Computed values

Compound; Space group; Case; experimental value; Functional; Calculated smallest direct gap [eV]
KMgBi intermetallic; P4/nmm; at 8 GPa; KMgBi (P4/nmm) at ambient pressure: band gap = 0.02 eV (single crystal, 5.2 K, scanning tunnelling spectroscopy); r²SCAN; 1.704
ordered Sn₀.₂₅Si₀.₂₅Ge₀.₅; P4̄m2; at 2 GPa; -; r²SCAN; 0.498
CsAg2I3; Immm; -; -; HSE; 3.158
calcium scandium niobium oxide (Ca₂ScNbO₆); R3̄; on the lattice of Sr2ScNbO6; -; vdW-DF3-opt2; 3.171